Simulation summary

CaGeF6 in Fm-3m (on the lattice of CaTiF6) was studied in HSE, where its calculated lowest direct bandgap equals 8.462 eV.

Within rev-vdW-DF2, monoclinic AlB$_{2}$N$_{3}$ in Cm (at 12 GPa) is found to have a calculated lowest direct bandgap of 3.216 eV.

tetragonal TiCdBaSe$_{4}$ in P4/nbm was studied in r2SCAN+SOC, where its calculated lowest direct bandgap equals 2.113 eV.

cubic AlKCs$_{2}$Cl$_{6}$ in Fm$\bar{3}$m was studied in DD-RSH-CAM, where its calculated lowest direct bandgap equals 8.098 eV.

rhombohedral ordered CaS$_{0.5}$Se$_{0.5}$ in R3m was studied in LC-ωPBE, where its calculated lowest direct bandgap equals 8.885 eV.

Within RS-DDH, tetragonal ordered SrS$_{0.5}$Se$_{0.5}$ in P4/mmm is found to have a calculated lowest direct bandgap of 3.636 eV.

tetragonal Zn$_{2}$Hg$_{2}$CdTe$_{5}$ in I$\bar{4}$m2 was studied in r²SCAN, where its calculated lowest direct bandgap equals 0.561 eV.

Within DFT-LDA, tetragonal Zn$_{2}$HgCdSe$_{4}$ in P$\bar{4}$2m (remark: doubtful: the gap is so narrow that the bands may be crossed or inverted) is found to have a calculated lowest direct bandgap of 0.088 eV.

Within DD-r2SCANH, hexagonal BaSe in P6$_{3}$/mmc is found to have a calculated lowest direct bandgap of 3.372 eV. Experimentally, BaSe (NaCl type, Fm-3m) has a smallest direct gap of 3.66 eV (single crystal, 2 K, direct gap at X point).

Within r²SCAN, monoclinic SnTi$_{2}$ZrS$_{8}$ in P2/m (+1.5% biaxial strain in the (001) plane) (remark: doubtful: the gap is so narrow that the bands may be crossed or inverted) is found to have a calculated lowest direct bandgap of 0.603 eV.

Within HSE, rhombohedral Zn$_{7}$S$_{2}$Se$_{3}$Te$_{2}$ in R3m is found to have a calculated lowest direct bandgap of 1.284 eV and a hole effective mass m$_{h}$* harmonically averaged over directions of 0.318 m_e.

Mg2BN2Br in C2/c was studied in B3LYP, where its calculated lowest direct bandgap equals 5.555 eV.

Within HLE17, triclinic Mg$_{3}$CaAs$_{2}$N$_{6}$ in P1 is found to have a calculated lowest direct bandgap of 3.228 eV.

Within DD-PBE0, cubic ZnPbRb$_{2}$F$_{6}$ in Fm$\bar{3}$m (at 7.5 GPa) is found to have a calculated lowest direct bandgap of 8.034 eV.

Within HSE, orthorhombic ordered Mg$_{0.5}$Cd$_{0.5}$Se in Pmc2$_{1}$ is found to have a calculated lowest direct bandgap of 2.535 eV.

orthorhombic InScLuF$_{7}$ in Amm2 was studied in HISS, where its calculated lowest direct bandgap equals 5.859 eV.

AgCd2GaS4 in Pmn21 was studied in HSE, where its calculated lowest direct bandgap equals 2.220 eV. In the lab, it shows a band gap of 2.15 eV (300 K).

Within TASK, rhombohedral YNa$_{2}$KCl$_{6}$ in R3 is found to have a calculated lowest direct bandgap of 7.163 eV.

tetragonal AlB$_{4}$N$_{5}$ in I$\bar{4}$ (at 4 GPa) was studied in DD-RSH-CAM, where its calculated lowest direct bandgap equals 6.945 eV.

Within evGW@r2SCAN, ZnAlAsSe in R3m is found to have a calculated lowest direct bandgap of 2.915 eV.

LaPtI in P-3m1 (+2.25% biaxial strain in the (0001) plane, other dimensions held) was studied in M06-SX, where its calculated lowest direct bandgap equals 1.455 eV.

LiBSe2 in I-42d (at 4.5 GPa) was studied in rMGGAC, where its calculated lowest direct bandgap equals 2.512 eV.

Within GW (G0W0@PBE), tetragonal BeLiAs in P4/nmm (-1.5% biaxial strain in the (100) plane) is found to have a calculated lowest direct bandgap of 1.847 eV.

tetragonal ordered AlP$_{0.5}$As$_{0.5}$ in P$\bar{4}$m2 (+2.4% uniaxial strain along [001]) was studied in r²SCAN, where its calculated lowest direct bandgap equals 1.875 eV.

tetragonal Al$_{4}$GaP$_{2}$As$_{3}$ in I$\bar{4}$m2 (-0.75% uniaxial strain along [110]) was studied in GGA-PBEsol, where its calculated lowest direct bandgap equals 1.431 eV.

Within rMS-RPBEl, tetragonal Al$_{2}$B$_{3}$N$_{5}$ in I$\bar{4}$m2 (at 2.5 GPa) is found to have a calculated lowest direct bandgap of 3.551 eV.

cubic ScLiC in F$\bar{4}$3m (+2% uniaxial strain along [111], other dimensions held) was studied in PBE0, where its calculated lowest direct bandgap equals 2.337 eV.

ScZn2SbO6 in R3 (+3.6% uniaxial strain along [0001]) was studied in GGA-PBEsol, where its calculated lowest direct bandgap equals 2.440 eV.

MgCu2SiTe4 in I-42m was studied in TPSSh, where its calculated lowest direct bandgap equals 1.476 eV.

rhombohedral Al$_{2}$Zn$_{3}$S$_{5}$Se in R3 (-0.5% biaxial strain in the (0001) plane) was studied in HSE, where its calculated lowest direct bandgap equals 3.522 eV.

Within DD-RSH-CAM, chalcopyrite MgSiN$_{2}$ (+3% biaxial strain in the (001) plane, other dimensions held) is found to have a calculated lowest direct bandgap of 5.811 eV. As measured, MgSiN2 (Pna21) has a smallest direct gap of 6.35 eV (film, optical transmittance).

B3 BeS (+2% biaxial strain in the (110) plane) was studied in sX-LDA, where its calculated lowest direct bandgap equals 6.127 eV, its total energy per atom referenced to zero strain equals 7.891 meV/atom and its mean in-plane normal stress in the tension-positive convention equals 4.514 GPa.